Computed values

| Formula | Space group | System | Functional | Remark | Result | measured |
|---|---|---|---|---|---|---|
| TaWS3Se | Cm | sheet, N = 2 layers | vdW-DF-cx | - | calculated E_gap 0.00 eV | - |
| 2H-tantalum disulphide | - | sheet, layer count 1 | DFT-r2SCAN | - | workfunction 6.05 eV | TaS2 (P63/mmc): work function = 5.6 eV |
| Nb6PtGe | Pm-3 | v_{Pt}⁰ center, 32 atoms per supercell | DFT-r2SCAN | - | mean outward relaxation of the nearest neighbours around the defect -0.036 angstrom; largest displacement of a host atom 0.046 angstrom | - |
| YPd6Zn5 | - | (010) film, about 12 Å thick ({110} on the underlying tetragonal axes) | DFT-HSE06 | - | calculated E_gap 0.00 eV | - |
| Si2GeSn | R-3m | Co_{Si} center (next to 3 Ge and 1 Sn), 1 of 16 replaced | DFT-r2SCAN | - | substitutional energy 1.72 eV | - |
| K4InBr5 | I4/m | (001) surface, 13.1 Å film | DFT-HSE06 | - | calculated E_gap 4.32 eV | - |
| WC-type ZrSe | P-6m2 | (11-20) surface, 5.3 Å film | DFT-PBEsol | - | calculated E_gap 0.00 eV | - |
| KLiCu2Cl4 | I222 | (001)-oriented surface, 8.0-Å-thick slab | DFT-HSE06 | - | surface energy per unit area 0.07 J/m² | - |
| YSiTe3 | P-31m | sheet, 2 layers | HSE06+D3 | - | valence band maximum below the vacuum level 6.15 eV | - |
| Bi3InSb2Te9 | - | v_{Te}⁰ center (site 2 of 9) in a sheet, 30 atoms per supercell | DFT (LDA) | doubtful | electron affinity 4.77 eV | - |
| RhAl2 | P-62m | (10-10) surface, 18.4 Å film | DFT-HSE06 | doubtful: it includes the strain energy of another functional's geometry | surface energy per unit area 1.89 J/m² | - |
| Ta3W4Mo2 | P-3m1 | - | PBEsol+DMFT | - | largest screened d-shell local moment in the paramagnetic phase 0.000 μ_B; largest instantaneous d-shell magnetic moment 1.735 μ_B; effective mass enhancement 1.018 | - |
| SrAu2SnSe4 | I222 | (010)-oriented surface, 11.8-Å-thick slab | DFT-PBEsol | - | surface energy per unit area 0.31 J/m² | - |
| trinickel phosphide | - | (001) film, thickness ≈ 10 Å, Pt substituted for the outermost Ni | DFT-PBEsol | - | calculated E_gap 0.00 eV | - |
| WTe2 | P-6m2 | sheet, 2 layers | TASK | - | valence band maximum below the vacuum level 4.56 eV | - |
| Zr2Ta3Si4 | P2_1/c | (010)-oriented surface, 13.6-Å-thick slab | DFT-r2SCAN | - | surface energy per unit area 2.64 J/m² | - |
| La2NiCuGe2 | P-6m2 | (11-20) surface, 6.2 Å film | HISS+SOC | - | average DOS within approximately ±0.2 eV of the Fermi level 0.483 states/eV per atom | - |
| Mg3Pd2Ag3 | P-62m | (10-10) surface, 6.3 Å film | PET-OMat-S (machine-learned potential) | - | surface energy per unit area 1.10 J/m² | - |
| SrNi4In2 | I4/mcm | - | DFT-r2SCAN | - | cell length a 7.889 angstrom; c lattice constant 7.815 angstrom; volumetric mass density 7.538 g/cc; avg. NN distance rNN 2.577 angstrom; shortest interatomic distance d_min 2.401 angstrom | - |
| Bi2Sb2S3Te3 | - | v_{Te}⁰ center (6-fold site) in a sheet, 20 atoms per supercell | DFT-HSE06 | - | valence band maximum below the vacuum level 4.82 eV | - |
| TiTaW | P3m1 | Mn substituting for Ta, 1 in 9 | DFT-HSE06 | - | average DOS within approximately ±0.4 eV of the Fermi level 0.751 states/eV per atom | - |
| copper palladium nitride | Pm-3m | - | DFT-HSE06 | doubtful: the k-points may have missed a band edge, or a crossing of bands | average DOS within approximately ±0.4 eV of the Fermi level 0.050 states/eV per atom | - |
| WMo2Ge6 | Fmmm | (100)-oriented surface, 4.7-Å-thick slab | DFT-PBEsol | - | surface energy per unit area 1.82 J/m² | - |
| Ga2PbBr6 | R3 | v_{Br}⁰ center (site 2 of 2), 36 atoms per supercell, pure elements as reference | DFT (LDA) | doubtful: it includes the strain energy of another functional's geometry | E_form 3.14 eV | - |